Computed values

compound  space group  case  measured  theory  result
DyFe₄Sb₁₂  Im-3  -  -  PBE  lattice constant a 9.166 Å
Ca₃V₆Cu₂Al  C2/m  -  -  PBE  lattice constant a 9.079 Å; lattice constant b 5.240 Å; lattice constant c 9.779 Å; β of the conventional cell 108.3 °
W2MoSi6  C222  at 12 GPa  -  PBEsol  lattice constant a 4.501 Å; lattice constant b 7.804 Å; lattice constant c 6.500 Å; density 9.194 g/cm³; mean distance to the nearest neighbour 2.518 Å; shortest distance from Mo to its first shell of neighbours 2.526 Å
SnGe4STe4  R3m  +0.75% biaxial strain in the (11-20) plane  -  rev-vdW-DF2  lattice constant a 4.211 Å; lattice constant c 53.78 Å; density 5.772 g/cm³; mean distance to the nearest neighbour 2.828 Å; shortest distance from S to its first shell of neighbours 2.748 Å; longest distance from S to its first shell of neighbours 3.095 Å
Sc₂Fe₄Nb₂Si₇  I4/mmm  -  -  PBE  lattice constant a 12.86 Å; lattice constant c 4.972 Å
PbGe  P3m1  -  -  PBEsol  lattice constant a 3.932 Å; lattice constant c 11.82 Å; density 8.805 g/cm³; mean distance to the nearest neighbour 2.801 Å
TiTaCSi  R3m  at 6 GPa  -  r2SCAN  lattice constant a 3.037 Å; lattice constant c 19.72 Å; density 8.504 g/cm³; mean distance to the nearest neighbour 2.264 Å
one-dimensional long-period superstructure PdCu₃  P4/mmm  at 3 GPa  -  PBEsol  lattice constant a 3.649 Å; lattice constant c 25.31 Å; density 10.24 g/cm³; mean distance to the nearest neighbour 2.567 Å; shortest distance from Cu to its first shell of neighbours 2.564 Å; longest distance from Cu to its first shell of neighbours 2.580 Å
BaSrZr₂O₆  Pmm2  -  -  LDA  lattice constant a 4.125 Å; lattice constant b 8.240 Å; lattice constant c 4.145 Å; density 5.933 g/cm³; mean distance to the nearest neighbour 2.192 Å; shortest distance from Zr to its first shell of neighbours 2.028 Å
RhIrO₄  Cmmm  at 16 GPa  -  PBEsol  lattice constant a 6.171 Å; lattice constant b 6.208 Å; lattice constant c 3.090 Å; density 10.08 g/cm³; mean distance to the nearest neighbour 1.907 Å; shortest distance from Ir to its first shell of neighbours 1.893 Å
CsCl-type CoAl  -  -  a = 2.86 Å, density = 6.04 g/cm³ (cubic, theoretical density)  PBEsol  lattice constant a 2.822 Å; density 6.345 g/cm³; mean distance to the nearest neighbour 2.444 Å; shortest distance from Al to its first shell of neighbours 2.444 Å; longest distance from Al to its first shell of neighbours 2.444 Å
GaAlSb2  P3m1  +1% uniaxial strain along [1-100]  -  LDA  lattice constant a 4.324 Å; lattice constant c 7.072 Å; density 4.967 g/cm³; mean distance to the nearest neighbour 2.637 Å; shortest distance from Al to its first shell of neighbours 2.642 Å; longest distance from Al to its first shell of neighbours 2.666 Å